Calculated properties

r2SCAN+D3(BJ) run on monoclinic C10H10Br4 (P21/c), at 4 GPa finished: unit-cell edge length a = 6.358 Å, lattice parameter b = 9.560 Å, lattice parameter c = 8.500 Å, ρ_calc = 2.968 g/cm³, avg. NN distance rNN = 1.282 Å, shortest center-to-vertex distance in the Br coordination polyhedron = 1.975 Å [observed: C10H10Br4 (P21/c): a = 6.97, b = 9.88, c = 9.235 Å (single crystal, 298 K, single-crystal X-ray diffraction, on the paper's own axes)]
DFT-r2SCAN run on tetragonal ScPt6Ag intermetallic (P4/mmm), +1.6% biaxial strain in the (001) plane finished: unit-cell edge length a = 4.028 Å, lattice parameter c = 7.846 Å, ρ_calc = 17.26 g/cm³, avg. NN distance rNN = 2.805 Å, shortest center-to-vertex distance in the Sc coordination polyhedron = 2.799 Å, maximum first-shell Sc–neighbour separation r_max = 2.848 Å
DFT-HSE06 run on monoclinic PbCd3S4 (lead cadmium sulfide) (Pm), +0.75% biaxial strain in the (001) plane finished: unit-cell edge length a = 7.138 Å, lattice parameter b = 4.234 Å, lattice parameter c = 7.361 Å, ρ_calc = 5.033 g/cm³, avg. NN distance rNN = 2.579 Å, shortest center-to-vertex distance in the S coordination polyhedron = 2.545 Å
DFT-r2SCAN run on Nb5Si3 (I4/mcm) finished: unit-cell edge length a = 6.586 Å, lattice parameter c = 11.88 Å, ρ_calc = 7.073 g/cm³, avg. NN distance rNN = 2.565 Å, shortest center-to-vertex distance in the Si coordination polyhedron = 2.396 Å, maximum first-shell Si–neighbour separation r_max = 2.971 Å [observed: a = 10.018, c = 5.072 Å (diffraction), density = 7.2 g/cm³ (β, tetragonal, from X-rays)]